When B8 BaO is calculated with B3LYP (remark: without LO-TO splitting), the highest-frequency Γ mode without LO–TO splitting is 426 cm^-1. Experimentally, BaO (Fm-3m) has a highest zone-centre phonon of 146 cm⁻¹ (infrared TO mode). We ran DFT (r2SCAN) on Al2B in No. 164 (remark: without LO-TO splitting) and found that its highest-frequency Γ mode without LO–TO splitting is 1068 cm^-1. When TiZn2Si in No. 123 (under biaxial strain of -1% in the (001) plane) is calculated with MACE-MPA-0 (machine-learned potential) (remark: without LO-TO splitting), the highest-frequency Γ mode without LO–TO splitting is 319 cm^-1. When HgSnAsSb in No. 24 is calculated with DFT (r2SCAN) (remark: without LO-TO splitting), the highest-frequency Γ mode without LO–TO splitting is 203 cm^-1. When Ca2Sb2O7 in C2/m is calculated with hybrid DFT (HSE06) (remark: without LO-TO splitting), the highest-frequency Γ mode without LO–TO splitting is 864 cm^-1. We ran DFT (r2SCAN) on InBiTe2 in R-3m (remark: without LO-TO splitting) and found that its highest-frequency Γ mode without LO–TO splitting is 104 cm^-1. When ZrCu2Hg in No. 225 (constrained to the ZrCu2Zn lattice) is calculated with hybrid DFT (HSE06) (remark: without LO-TO splitting), the highest-frequency Γ mode without LO–TO splitting is 232 cm^-1. When In3Ga5P2As6 in No. 160 ([1-100], [0001] shear strain component = +1.2%) is calculated with DFT (r2SCAN) (remark: without LO-TO splitting), the highest-frequency Γ mode without LO–TO splitting is 363 cm^-1.